Within r2SCAN, Ni₂PbSb₃O₈ in Ama2 is found to have a largest spin moment on one atom of 1.750 μB.
Within PBE, Pb₂ZrSnO₆ in P4/mmm is found to have an electron effective mass of 0.29 m_e.
CdS in P6₃mc (ε_[0001] = +1.5%, uniaxial) was studied in Stillinger-Weber (force field), where its volume equals 25.1 Å³/atom. Experiment gives unstrained CdS (F-43m) a volume of 24.81 Å³/atom (diffraction).
Mg₂ZnCdO₄ in P4̄m2 (ε_[110] = +1%, uniaxial) was studied in PET-OMat-S (machine-learned potential), where its energy relative to the unstrained cell equals 0.279 meV/atom and its uniaxial stress, positive in tension equals 0.643 GPa.
Within PBE, MoO3 in Pm-3m (on the lattice of OsO3) (remark: doubtful) is found to have an elastic constant C11 of 612.1 GPa, a Poisson's ratio (Hill average) of 0.293 and a longitudinal speed of sound in a polycrystal of 9.483 km/s.
tetragonal Cu₂S (ε_[110] = +1%, uniaxial) was studied in r2SCAN, where its lowest optical phonon at the zone centre (negative if imaginary) equals 51.92 cm⁻¹.
SiO2 in I-4 was studied in PBE, where its electron effective mass equals 0.57 m_e. As measured, SiO2 (amorphous) has an electron mass of 0.5 m_e (film, tunnelling effective mass, thermally grown thin oxide, Fowler-Nordheim tunnelling).
Within LAK, InGa₆AlN₈ in Cm (ε_[100] = -3%, uniaxial) is found to have an electron effective mass of 0.21 m_e.
Ge₅Sn in I4̄m2 was studied in r2SCAN, where its density equals 5.381 g/cm³, its mean distance to the nearest neighbour equals 2.505 Å, its lattice constant a equals 4.119 Å, its lattice constant c equals 17.53 Å and its mean distance from the Sn site to its 4 nearest neighbours equals 2.609 Å.
Within TPSS, Al₅Co₂MnPtCu in Pm is found to have a density of states within about 0.2 eV of the Fermi level of 0.452 states/eV per atom, a spin polarisation near the Fermi level of 10.10 % and a largest spin moment on one atom of 1.346 μB.
Within PBEsol, Si₈C₇Ge in Pm (under biaxial strain of +2% in the (100) plane, other dimensions fixed) (remark: doubtful) is found to have an energy relative to the unstrained cell of 11.69 meV/atom.
Within PBE, TlAg₃Se₂ in C2/m ((001) biaxial strain, ε = -0.8%) is found to have an energy relative to the unstrained cell of 0.460 meV/atom and a mean in-plane stress, positive in tension of -0.372 GPa.
Mo₂ZrN₃ in P3̄m1 was studied in PBE, where its lattice constant a equals 2.998 Å, its lattice constant c equals 16.58 Å, its density equals 8.369 g/cm³, its mean distance to the nearest neighbour equals 2.177 Å, its shortest distance from N to its first shell of neighbours equals 2.128 Å and its longest distance from N to its first shell of neighbours equals 2.335 Å.
Within PBE+D3(BJ), HfZrSn₃S₅Se₅ in P3m1 is found to have a lattice constant a of 3.721 Å, a lattice constant c of 29.58 Å, a density of 5.530 g/cm³ and a mean distance to the nearest neighbour of 2.625 Å.
Cu2GaAlTe4 in I-4 (-1.2% uniaxial strain along [100]) was studied in PBE, where its hole mass (harmonic mean over directions) equals 0.154 m_e, its energy relative to the unstrained cell equals 0.558 meV/atom and its uniaxial stress, positive in tension equals -0.506 GPa.
alpha-V₂O₅ was studied in PBE (remark: doubtful: it includes the strain energy of another functional's geometry), where its formation energy equals -2.21 eV/atom. As measured, V2O5 (Pmmn) has a formation enthalpy of -1551 kJ/mol, or -2.296 eV/atom (orthorhombic, 298 K).
Within PW91, Co3NiSi4 in R3 (-4.5% uniaxial strain along [1-100], other dimensions held) is found to have a density of states within about 0.2 eV of the Fermi level of 0.386 states/eV per atom.
HfSnSi₂O₈ in Immm was studied in rSCAN (remark: doubtful: it includes the strain energy of another functional's geometry), where its formation energy equals -2.66 eV/atom.
Within PBEsol, V₅CN₄ in R3̄m (P = 3 GPa) is found to have a volume of 8.4 Å³/atom.
Within MACE-MPA-0 (machine-learned potential), La₂TiRuO₆ in P4/mmm is found to have a lowest optical phonon at the zone centre (negative if imaginary) of -126.2 cm⁻¹.
Within WC, TiFeCoCu in P4mm is found to have a magnetic moment of 0.68 μB/atom.
YAl2 in Fd-3m was studied in PBE+U, where its volume equals 20.3 Å³/atom.
Within r2SCAN, HfTiO₄ in Pmn2₁ is found to have a computed band gap of 2.50 eV. As measured, HfTiO4 (orthorhombic, Pbcn) has an optical gap of 3.42 eV (film, annealed, indirect allowed transition, XPS Hf:Ti 0.38:0.62, optical absorption).
B3 MgTe was studied in PET-OMAD-S (machine-learned potential) (remark: without LO-TO splitting), where its highest zone-center phonon equals 236 cm-1. Experimentally, MgTe (phase not stated) has a zone-centre TO phonon of 235 cm⁻¹ (300 K, Raman spectroscopy).
Within r2SCAN, Al₂PAs in Cm is found to have a hole mass (harmonic mean over directions) of 0.316 m_e.
HfTiS₄ in P4̄m2 was studied in r2SCAN (remark: doubtful: it includes the strain energy of another functional's geometry), where its formation energy equals -1.31 eV/atom.
In₃AlSb₄ in Cm ((010) biaxial strain, ε = +1%) was studied in r2SCAN, where its volume equals 34.1 Å³/atom.
Within r2SCAN+rVV10, BaIn₂HfO₆ in P4/mmm (remark: doubtful: it includes the strain energy of another functional's geometry) is found to have a formation energy of -2.09 eV/atom.
Within PBE, Ti₂AlS₄ in Fd3̄m (P = 9 GPa) is found to have a computed band gap of 0.00 eV.
Within HSE06, TiBiAl₂O₆ in P4/mmm is found to have a magnetic moment of 0.10 μB/atom.
Within HSE06, In₂ScAlO₄ in P3̄m1 is found to have a computed band gap of 0.00 eV.
Sn₃Si₅ in P3m1 was studied in GFN1-xTB (tight binding), where its elastic constant C44 equals 11.56 GPa.